Computed values

DFT-r2SCAN predicts that cubic ordered Ba0.25Sr0.75S (No. 221) has a theoretical Eg of 2.73 eV.
DFT-PBE predicts that a (100)-oriented tetragonal hafnium(IV) oxide surface (19.7-Å-thick slab) has a theoretical Eg of 3.81 eV. As measured, bulk HfO2 (monoclinic, P21/c) has a band gap of 5.7 eV.
DFT-PBE gives orthorhombic Cs4HFI2 (No. 65) a theoretical Eg of 2.92 eV.
DFT-r2SCAN predicts that a (111)-oriented cubic Ti3Ag surface (No. 221) (4.7-Å-thick slab) has a theoretical Eg of 0.00 eV.
PBE+D3(BJ) predicts that monoclinic Hf3ZrTeS4Se3 (No. 8) has a theoretical Eg of 0.00 eV.
HSE06@PBE predicts that GeSi2 (I-4m2) has a theoretical Eg of 1.07 eV.
PBE+U predicts that orthorhombic La2NiO4 (No. 69) (remark: doubtful: the cell isn't fully relaxed) has a theoretical Eg of 0.00 eV. In experiments on La2NiO4 (phase not stated), the optical gap is 4.0 eV.
DFT-PBE predicts that a (10-10)-oriented hexagonal ordered Ge0.75Si0.25 surface (No. 186) (hydrogen-terminated film, 13.7 Å thick) has a theoretical Eg of 0.63 eV.
HSE03 predicts that a (110) thin film of CuZnO2 (approximately 8 Å in thickness, {110}-oriented in the parent tetragonal frame, magnesium in place of the outermost copper) has a theoretical Eg of 2.78 eV.
PW91 gives monoclinic ordered Ge0.5Si0.5O2 (No. 4) a theoretical Eg of 3.89 eV.
HSE06@PBE gives monoclinic hafnium(IV) silicate (HfSiO4) (No. 14) a theoretical Eg of 4.94 eV. Experiment gives HfSiO4 (amorphous) a band gap of 6.0 eV.
DFT (LDA) gives a freestanding sheet of aluminium trifluoride (AlF3) a theoretical Eg of 8.68 eV.
TPSS gives rhombohedral Sc3BSn (No. 166) a theoretical Eg of 0.00 eV.
DFT-PBE gives a (110)-oriented tetragonal ordered Sc0.5In0.5N surface (No. 123) (9.1-Å-thick slab) (remark: doubtful: the gap is so narrow that the bands may be crossed or inverted) a theoretical Eg of 0.14 eV.
DFT-HSE06 predicts that a freestanding sheet of monoclinic BiSb3Te6 (No. 8) (N = 3 layers) has a theoretical Eg of 0.51 eV. In experiments on bulk BiSb3Te6 (alloy, R-3m), the band gap is 0.17 eV (FTIR absorption edge).
DFT (LDA) predicts that a (001) slab of orthorhombic vanadium disilicide (VSi2) (No. 70) (6.2-Å-thick slab) has a theoretical Eg of 0.00 eV. Measurements on bulk VSi2 (P6222) find a band gap of 0 eV (a metal, no gap).
HSEsol gives a freestanding sheet of Hf2Pt2SeS3Te4 (remark: doubtful: the step to a band edge, which was taken from another method's bands, may not hold here) a theoretical Eg of 0.27 eV.
DFT-HSE06 predicts that orthorhombic ordered InBr0.5I0.5 (No. 38) has a theoretical Eg of 1.10 eV.
DFT-PBEsol predicts that a (111) slab of gold (Au) (18.8-Å-thick slab) has a theoretical Eg of 0.00 eV. As measured, bulk Au (Fm-3m) has a band gap of 0 eV (a metal, no gap).
GLLB-SC gives trigonal ordered Ga0.75Al0.25As (No. 156) a theoretical Eg of 1.21 eV. Experimentally, Ga0.75Al0.25As (alloy, F-43m) has a band gap of 1.81 eV (film, 300 K, direct, reflectivity).
DFT-HSE06 predicts that a freestanding sheet of 4H-stannic sulfide (1L) has a theoretical Eg of 2.47 eV. When bulk SnS2 (4-layer polytype, P63mc) is measured, the band gap is 2.22 eV (optical absorption).
HSE06@PBE gives the (001) surface of rock-salt CsCl (Fm-3m) (6.9 Å film) a theoretical Eg of 5.87 eV. Experimentally, bulk CsCl (Pm-3m) has a band gap of 8.3 eV.
HSE06@PBE predicts that a (100)-oriented orthorhombic Zn3S2Se surface (No. 44) (7.6-Å-thick slab) has a theoretical Eg of 3.57 eV.
HSE06@PBE gives cubic K2SbNbO6 (No. 225) a theoretical Eg of 3.88 eV.